According to HSE06, trigonal Ag7Co9 in #156 (remark: doubtful) has a ΔHf of 0.09 eV per atom.
At the r²SCAN level, beta-LiSn in I41/amd shows a volume of 21.1 Å³ per atom. When LiSn (P2/m) is measured, the volume is 20.53 Å³/atom (diffraction).
According to TASK, rhombohedral Y2CBr2 in #166 has a calculated E_gap of 1.68 eV.
According to HSE06, a (1 0 0) slab of monoclinic ZnLiKO2 in #12 (d_slab = 9.3 Å) has an IP of 3.78 eV.
At the PBEsol+D3 level, rhombohedral BiSbSe2Te in #160 shows an electron effective mass of 0.13 m_0.
According to r²SCAN, a (11-20) slab of rhombohedral WNbTa2C4 in #160 (d_slab = 7.8 Å) has a density of states N(E) averaged over approximately EF ± 0.2 eV of 0.392 states/eV per atom.
According to SevenNet-0 (machine-learned potential), orthorhombic NiCo2VSi5 in #44 has a Hill-averaged shear modulus GH of 33.05 GPa, a VRH Young's modulus of 93.23 GPa, a Poisson's ratio from the Hill-averaged bulk and shear moduli of 0.410, a longitudinal wave velocity of the polycrystalline aggregate of 6.466 km/s, a polycrystalline transverse sound velocity of 2.521 km/s and a Debye temperature derived from elastic moduli of 361.4 K.
At the SG4 level, a neutral Ti monovacancy in rhombohedral AlMo4W2Ti in #166 (32-atom cell, μi = μi(pure element)) (remark: doubtful: it includes the strain energy of another functional's geometry) shows a defect formation energy of 4.36 eV.
According to PBEsol, the (110) surface of La4YCu5 in P4/mmm (10.0 Å film) has a work function Φ of 2.87 eV.
According to r²SCAN, a (10-10) slab of hexagonal CoKCl3 in #194 (d_slab = 11.8 Å) has a CBM depth below vacuum of 3.94 eV.
According to r²SCAN, the (11-20) surface of CaCu2As2 in P-3m1 (8.0 Å film) has a ⟨dNN⟩ of 2.475 Å, a film thickness (nucleus to nucleus) of 6.098 Å and a shortest interatomic distance of 2.322 Å.
At the r²SCAN level, CaAgF4 in C2/c shows a lattice constant a of 8.113 Å, a cell length b of 9.992 Å and a c of 5.736 Å.
At the optB88-vdW level, Ba3FeTa2O9 in P-3m1 shows a density of states N(E) averaged over approximately EF ± 0.4 eV of 0.219 states/eV per atom, a spin polarisation of the electronic states near the Fermi level of -100 % and a maximum local spin moment of 3.610 Bohr magnetons.
At the LDA level, Mo2Se3Te in Imm2 (remark: doubtful: it includes the strain energy of another functional's geometry) shows a ΔHf of -0.55 eV per atom.
According to PBEsol, monoclinic Hf2Sc2N3 in #12 (remark: without LO-TO splitting) has an ω_max(Γ) of 558 1/cm.
According to LDA, a (1 1 0) slab of orthorhombic Rh3Ir in #47 (d_slab = 6.6 Å) (remark: doubtful: it includes the strain energy of another functional's geometry) has a surface energy σ of 2.68 J/m2.
According to TM, delafossite CuGaO2 in R-3m has a calculated widest gap in the density of states around EF of 0.901 eV and a calculated ε(lowest unoccupied) − ε(highest occupied) of 0.901 eV. As measured, it has a band gap of 2.55 eV (powder, optical absorption).
At the HSE06 level, a Ta-on-Pt substitution in trigonal Al3Pt2 in #164 (1 out of 18) shows an energy of substitution of 5.28 eV.
At the PBEsol level, trigonal Fe2RuCaBa2O9 in #164 shows a density of states N(E) averaged over approximately EF ± 0.4 eV of 0.418 states/eV per atom, a spin polarisation of the electronic states near the Fermi level of 28.88 %, a Hill-averaged shear modulus GH of 80.41 GPa, a VRH Young's modulus of 207.3 GPa, an elastic tensor component C11 of 289.9 GPa and an elastic tensor component C12 of 105.7 GPa.
According to PBEsol, tetragonal Au3InSr2Ge4 in #115 has a volume of 21.7 Å³ per atom.
According to r²SCAN, ScAlSe2Te in Imm2 has a volume of 25.7 Å³ per atom.
At the r²SCAN level, a neutral Ge monovacancy in monoclinic Sr3Li4Ge2N6 in #12 (supercell of 45 atoms) shows a mean outward displacement of first-shell atoms from the defect site of 0.198 Å and a largest atomic shift in the host crystal of 0.267 Å.
At the optPBE-vdW level, Li substituting for Pb in PbBiO2F in P21/m (1 in 6) (remark: doubtful: it includes the strain energy of another functional's geometry) shows an energy of substitution of 0.19 eV.
According to PBEsol, neutral Li in an interstitial position in tetragonal UYO4 in #141 (supercell of 24 atoms) (remark: doubtful) has a density of states N(E) averaged over approximately EF ± 0.4 eV of 0.769 states/eV per atom and a spin polarisation of the electronic states near the Fermi level of 89.17 %.
According to HSE06, a Re-on-Al substitution in cubic AlMn in #221 (1 out of 16) has an energy of substitution of 0.47 eV.
According to HISS, the (100) surface of Ba2Fe2OSe2F2 in I4/mmm (6.2 Å film) has a net magnetic moment μ of 0.83 μB per atom.
According to N12, a B-on-Ge substitution in monoclinic SrBaGeS4 in #11 (B doping level: 12.5%) has a calculated widest gap in the density of states around EF of 2.516 eV and a calculated ε(lowest unoccupied) − ε(highest occupied) of 0.000 eV.
According to r²SCAN, a (1 0 0) slab of tetragonal InLaO in #129 (d_slab = 6.1 Å) has a surface energy σ of 0.75 J/m2.
According to LDA, a (100) film of NiNbAs (thickness: approx. 9 Å) has a density of states N(E) averaged over approximately EF ± 0.2 eV of 0.718 states/eV per atom.
According to CAM-B3LYP, a neutral Al-on-As antisite defect (site 2 of 4) in rhombohedral Al7P3As4 in #160 (supercell of 56 atoms) (remark: doubtful) has a net spin magnetic moment per cell of 0.500 Bohr magnetons and a maximum local spin moment of 0.064 Bohr magnetons.
According to PBEsol, monoclinic Ni2Hf3Si4 in #12 has a density of states N(E) averaged over approximately EF ± 0.2 eV of 0.327 states/eV per atom, a Hill-averaged shear modulus GH of 93.24 GPa, a VRH Young's modulus of 237.7 GPa, a Poisson's ratio from the Hill-averaged bulk and shear moduli of 0.275, a longitudinal wave velocity of the polycrystalline aggregate of 5.592 km/s and a polycrystalline transverse sound velocity of 3.118 km/s.
According to r²SCAN, a (0 0 1) slab of orthorhombic Ag5Au6Ge in #71 (d_slab = 6.1 Å) has a ⟨dNN⟩ of 2.839 Å, a film thickness (nucleus to nucleus) of 4.426 Å and a shortest interatomic distance of 2.787 Å.